Simulation summary

Ba2AgRuO6 [C2/m] by r²SCAN -> D_calc 6.69 g/cm^3, energy above the convex hull of competing phases 32 meV per atom, cohesive energy 4.78 eV per atom
Bi2(CN2)3 [R-3c] by r²SCAN -> mean atomic volume 18 Å3/atom
ScVO4 [Cmcm], (112) surface, on: cation by r²SCAN -> ΔE_ads(H2O) at a metal/metalloid cation site -0.91 eV, ΔE_ads(NH3) at a metal/metalloid cation site -0.96 eV, H2O adsorption energy minus NH3 adsorption energy on a metal/metalloid cation 0.05 eV
W2ReRh3 [P2/m] by r²SCAN -> mean atomic volume 14 Å3/atom
CuCr2O4 [I41/amd] by r²SCAN+U -> bulk modulus K 189 GPa [experiment: bulk modulus 152 GPa (powder, 300 K, diamond-cell X-ray diffraction in helium)]
Ba3Sr2Sc4NbO13 [P4/mmm] by r²SCAN -> shear modulus G 68 GPa, elastic modulus 173 GPa
Th9In2As8 [R-3m] by r²SCAN -> D_calc 9.31 g/cm^3, energy above the convex hull of competing phases 46 meV per atom, cohesive energy 5.65 eV per atom, density of states at the Fermi level 0.58 per eV per atom
CsCu3O4 [P4/mmm] by r²SCAN+U+rVV10 -> D_calc 4.61 g/cm^3, energy above the convex hull of competing phases 67 meV per atom
Hg3Nb13N12 [P-6m2], (0001) surface plane by r²SCAN -> E_vac − E_F 4.8 eV
Ti3Ni2Si [Fd-3m] by PBEsol -> heat of formation -0.6 eV per atom
TlBiO3 [Pna21] by r²SCAN -> mean atomic volume 15 Å3/atom
PbSb2O6-type SrSb2O6 [P-31m] by r²SCAN -> shear modulus G 50 GPa, elastic modulus 129 GPa
pyrochlore Lu2Ge2O7 [Fd-3m], (211) surface plane, against: GaAs by band alignment (HSE06, as a correction to r²SCAN) (remark: a learned potential puts a cut that couldn't be used 0.41 J/m² lower) -> barrier height for electron injection from GaAs (HSE06) 1.28 eV, HSE06 valence band offset (hole barrier) from GaAs 2.56 eV, minimum carrier injection barrier from GaAs at the lowest-energy surface in HSE06 1.28 eV
NaLaHf2S6 [C2/m] by r²SCAN -> mean atomic volume 26 Å3/atom
Sc4C2SBr [P-6m2] by r²SCAN -> shear modulus G 74 GPa, elastic modulus 180 GPa
Ag4Co3ReTe16 [P-1], (011) surface by r²SCAN+rVV10 -> surface energy per unit area 0.6 J/m²